First-principles data

Formula, Space group, Functional, Remark, ΔH_f [eV atom⁻¹], measured
beta-LiAl, Fd-3m, SCAN, -, -0.20, formation enthalpy = -13 kcal/mol (298 K)
delafossite CoPdO2, R-3m, MS2, -, -1.16, -
double perovskite Ba2MgWO6, Fm-3m, optB88-vdW, -, -3.07, -
Ba4Ga4SnSe12, P-421c, rVV10, -, -1.18, -
KOH, P21/c, r²SCAN, -, -1.44, "KOH (monoclinic, P21/m): formation enthalpy = -424.7 kJ/mol, or -1.467 eV/atom (298.15 K)"
tetragonal perovskite PbTiO3, -, r²SCAN, -, -2.54, "formation enthalpy = -1198.7 kJ/mol (macedonite, 298.15 K)"
KI, Fm-3m, r²SCAN0, -, -1.77, formation enthalpy = -327.9 kJ/mol (compiled standard enthalpy)
L12 PdAu3, Pm-3m, RPBE, -, -0.07, "PdAu3 (alloy, Fm-3m): formation enthalpy = -32 kJ/mol (298 K, direct reaction calorimetry)"
C15 GdAl2, -, rev-vdW-DF2, -, -0.55, -
PbBrF, P4/nmm, vdW-DF2, -, -1.87, -
Pb2VO2(SeO3)2Cl, P21, revPBE+D3, D3 may have made this false, -1.30, -
Yb2Ni12P7, P-6, B3LYP, -, -0.61, -
tetragonal CsAuCl3 perovskite, I4/mmm, optB86b-vdW, -, -1.25, -
Nb5Si3, I4/mcm, RPBE, -, -0.67, formation enthalpy = -451.87 kJ/mol (298 K)
wurtz-stannite Cu2CdSiS4, -, PBE+D3, -, -0.53, -
Cu2ZnGeSe4, I-4, rev-vdW-DF2, -, -0.34, -
Hf2InC MAX phase, P63/mmc, r²SCAN, -, -0.82, -
skutterudite RhSb3, -, vdW-DF2, -, -0.24, "formation enthalpy = -140 kJ/mol (give or take 0.022, by direct synthesis calorimetry)"
beta-BeI2, -, optB86b-vdW, -, -0.57, "BeI2 (phase not stated): formation enthalpy = -192.5 kJ/mol, or -0.665 eV/atom (298.15 K)"
CaCuP2O7, P21/c, r²SCANh, -, -2.47, -
Nd2Zr2O7, Fd-3m, r²SCAN+D4, -, -3.80, formation enthalpy = -967.24 kcal/mol (298 K)
rutile-type IrO2, -, MS2, -, -0.77, formation enthalpy = -241.5 kJ/mol (298 K)
zero-dimensional perovskite Cs4PbBr6, -, PBE+D3, -, -1.62, -
rock-salt RbH, Fm-3m, revPBE, -, -0.11, "formation enthalpy = -54.34 kJ/mol, or -0.2816 eV/atom"
Ag5IO6, R-3c, HSE06+D3, -, -0.14, -
ZrSiS, P4/nmm, r²SCAN-L, -, -1.29, -
spinel CdCr2S4, Fd-3m, rev-vdW-DF2, -, -0.75, -
YCrO4, I41/amd, PBE+D3, D3 may have made this false, -2.69, -
Fe2B2O5, P-1, r²SCAN0, -, -2.32, -
LaNiC2, Amm2, GGA-PBEsol, -, -0.29, -
La3CuO2S3, Pnma, GGA-PBE, -, -2.41, -
Sn2P2Se6, P21/c, r²SCAN0, -, -0.30, -